DFT results

Calculations on C₁₈H₁₀Cl₂O₂S₂ [#2] (-3.6% uniaxial strain along [100]) with HSE06+D3(BJ) yield a theoretical band gap Eg of 2.0 eV. When unstrained C18H10Cl2O2S2 (P-1) is measured, the optical gap is 2.08 eV (295 K, optical spectroscopy).
Calculations on Ni₂S₆V [#12] with HSE06 hybrid DFT yield a largest local spin magnetic moment μ_spin of 1.038 μ_B.
Calculations on Ag2TaNbO6 [R3] with DFT (PBEsol) yield a theoretical Eg (direct) of 1.817 eV.
With r2SCAN meta-GGA, we obtain for Cr₆V₇ [#166] (+4.5% biaxial strain in the (0001) plane, other dimensions held) a mean NN distance of 2.482 Å, a distance from vanadium to the closest atom in its first coordination shell of 2.339 Å and a maximum distance from V to its first-shell neighbors of 3.082 Å.